Calculated properties

crystal	symmetry	case	theory	remark	result	measured
ZrTi2N3	No. 71	-1% equibiaxial strain in (001)	r²SCAN	-	distance from nitrogen to the furthest atom in its first coordination sphere 2.235 Å; relative change in the (001) interplanar spacing 0.668 %	-
Ruddlesden-Popper strontium orthostannate	No. 139	-0.5% equibiaxial strain in (001)	PBEsol	-	calculated band gap 2.86 eV	unstrained Sr2SnO4 (Cmce): optical gap = 4.6 eV (roughly, at an unstated temperature, by optical absorption)
half-Heusler MgAuSn	-	at 1.5 GPa	PBEsol	-	N(E) within ~0.2 eV of E_F 0.334 states/eV per atom; average Fermi velocity 10.25 10⁵ m/s	-
CdHgAsBr	No. 160	-3.6% strain along [0001], no Poisson relaxation	PBE	-	energy relative to the unstrained structure 6.510 meV per atom; uniaxial stress (tension positive) -1.719 GPa	-
ordered K0.5Li0.5O4I	No. 166	at 5 GPa	CHGNet 0.3.0 (machine-learned potential)	-	average volume per atom 14.5 Å^3/atom	-
ordered YSc0.5In0.5N2	No. 160	-3.6% equibiaxial strain in (0001)	PBE	-	CBM effective mass 0.34 m0	-
FeB-type YNi	No. 62	+2.25% equibiaxial strain in (100)	SevenNet-0 (machine-learned potential)	-	average volume per atom 20.4 Å^3/atom	unstrained YNi (Pnma): volume = 20.34 Å³/atom (diffraction)
IrPtCo2Cu2	P3m1	+1% uniaxial strain along [0001]	PBEsol	-	N(E) within ~0.4 eV of E_F 1.016 states/eV per atom; spin polarisation near the Fermi level -45.55 %; highest spin moment of any atom 1.746 μB; energy relative to the unstrained structure 1.199 meV per atom; uniaxial stress (tension positive) 3.222 GPa	-
Mg5ZnO6	No. 164	-	LDA	-	static k value 11.2	-
Pt3Cu	No. 47	at 10 GPa	PBEsol	-	N(E) within ~0.2 eV of E_F 1.339 states/eV per atom	-
Na5LiSe6	No. 38	-	PET-OMat-S (machine-learned potential)	doubtful; without LO-TO splitting	top zone-centre optical mode 226 1/cm	-
AsSbSeTe2	-	sheet	WC	-	electron affinity 4.34 eV	-
In3P2As	No. 156	-	PBEsol+D3(BJ)-ATM	without LO-TO splitting	top zone-centre optical mode 332 1/cm	-
AlB3N4	No. 25	-	PBE+D3(BJ)	-	average volume per atom 10.3 Å^3/atom	-
ordered Mg0.25Zn0.75O	No. 8	-	MACE-MPA-0 (machine-learned potential)	without LO-TO splitting	top zone-centre optical mode 510 1/cm	-
ordered In0.5Ga0.25Sc0.25N	No. 6	-	LDA	doubtful: it includes the strain energy of another functional's geometry	ΔH_f -0.75 eV atom⁻¹	-
PdWSe4	No. 10	-	r2SCAN+rVV10	doubtful: it includes the strain energy of another functional's geometry	ΔH_f -0.24 eV atom⁻¹	-
Y3TaO7	No. 67	-	PBE	-	average volume per atom 13.1 Å^3/atom	Y3TaO7 (C2221): volume = 13.17 Å³/atom (diffraction)
BeHg3Zn2S6	No. 8	-	GLLB-SC	-	hole effective mass (harmonic mean over directions) 0.400 m0	-
HfCoSi	No. 216	-	PBE	-	N(E) within ~0.2 eV of E_F 1.780 states/eV per atom; average Fermi velocity 1.651 10⁵ m/s; highest spin moment of any atom 0.000 μB	-
Mo3ReS8	No. 187	-	r2SCAN+D3(BJ)	-	average volume per atom 17.8 Å^3/atom	-
TaNb2CN2	No. 156	+0.5% equibiaxial strain in (0001)	PBE	-	N(E) within ~0.2 eV of E_F 0.401 states/eV per atom	-
TiBiFe2O6	No. 146	-1% equibiaxial strain in (11-20)	PBEsol	-	cell length c 13.92 Å; density ρ 6.913 g/cm^3; avg. NN distance r_NN 1.981 Å; min. Ti–1NN distance 1.932 Å; distance from titanium to the furthest atom in its first coordination sphere 2.054 Å; relative change in the (11-20) interplanar spacing 1.046 %	-
Pt3NiAl4	R3	-	PBE	-	ΔH_f -0.92 eV atom⁻¹	-